rVV10 gives SiP in C2/m (+1.5% uniaxial strain along [010]) a mean atomic volume of 21.0 A^3/atom. In the lab, unstrained SiP (Cmc21) shows a volume of 20.64 Å³/atom (293 K, diffraction).

EAM (force field) gives orthorhombic Ta3WCo2 in Fmm2, #42 a mean atomic volume of 15.3 A^3/atom.

SevenNet-l3i5 (machine-learned potential) predicts that PbPtO4 in I41md has a mean atomic volume of 13.1 A^3/atom.

vdW-DF3-opt2 gives cubic Nb3W in Pm-3n, #223 a mean atomic volume of 17.5 A^3/atom.

DFT (r2SCAN) predicts that tetragonal CaCu2In in P4/mmm, #123 has a mean atomic volume of 19.0 A^3/atom.

hybrid DFT (HSE06) predicts that cubic CrAl in Pm-3m, #221 (remark: not the ground state) has a mean atomic volume of 14.1 A^3/atom.

rev-vdW-DF2 predicts that ZrNb in P4/nmm has a mean atomic volume of 20.2 A^3/atom.

PET-OMAD-S (machine-learned potential) predicts that tetragonal ZrVSi in P4/nmm, #129 has a mean atomic volume of 15.9 A^3/atom. In the lab, ZrVSi (P4/nmm) shows a volume of 16.41 Å³/atom (diffraction).

DFT-PBEsol predicts that rhombohedral TaNbCuAl3 in R3m, #160 (-1% axial strain in the [1-100] direction) has a mean atomic volume of 14.7 A^3/atom.

WC gives trigonal VMoC in P31m, #157 a mean atomic volume of 11.5 A^3/atom.

hybrid DFT (HSE06) gives monoclinic RuAlO4 in P21/c, #14 (remark: doubtful) a mean atomic volume of 9.6 A^3/atom.

rVV10 predicts that rhombohedral HfZrSnS6 in R3, #146 (at 0.5 GPa) has a mean atomic volume of 23.0 A^3/atom.

DFT (LDA) gives monoclinic GaAlS2Se in Cm, #8 a mean atomic volume of 21.6 A^3/atom.

DFT (r2SCAN) predicts that tetragonal Co2FeZn in P4/mmm, #123 has a mean atomic volume of 11.6 A^3/atom.

DFT (r2SCAN) gives Sn2SiC in P3m1 a mean atomic volume of 21.4 A^3/atom.

rVV10 gives hexagonal VO2 in P63mc, #186 a mean atomic volume of 11.0 A^3/atom. Experiment gives VO2 (P21/c) a volume of 9.84 Å³/atom (diffraction).

PET-OMat-S (machine-learned potential) gives NiAs-type SnCu a mean atomic volume of 19.4 A^3/atom. In the lab, it shows a volume of 19.33 Å³/atom (diffraction).

DFT-PBEsol gives tetragonal RuO2 in P42/mnm, #136 (+0.5% axial strain in the [100] direction) a mean atomic volume of 10.3 A^3/atom. In experiments on unstrained RuO2 (P42/mnm), the volume is 10.45 Å³/atom (diffraction).

r2SCAN+rVV10 gives Ru5Ni in P-6m2 (+2.4% uniaxial strain along [1-100]) a mean atomic volume of 13.1 A^3/atom.

r2SCAN+SOC predicts that tetragonal SrRuIrAs2 in I-4m2, #119 has a mean atomic volume of 20.2 A^3/atom.

r2SCAN+SOC gives tetragonal TaGe2 in P4/nmm, #129 a mean atomic volume of 16.9 A^3/atom. When TaGe2 (P6222) is measured, the volume is 15.79 Å³/atom (diffraction).

hybrid DFT (HSE06) predicts that monoclinic GaAl3N3P in Cm, #8 (-3% (010) biaxial strain) has a mean atomic volume of 12.3 A^3/atom.

SOGGA11 gives monoclinic Al2In2NP2As in Pm, #6 a mean atomic volume of 20.6 A^3/atom.

r2SCAN+SOC predicts that A15 Cr3Pt (at 1.5 GPa) has a mean atomic volume of 12.4 A^3/atom. When Cr3Pt (Pm-3n) at ambient pressure is measured, the volume is 13.08 Å³/atom (diffraction).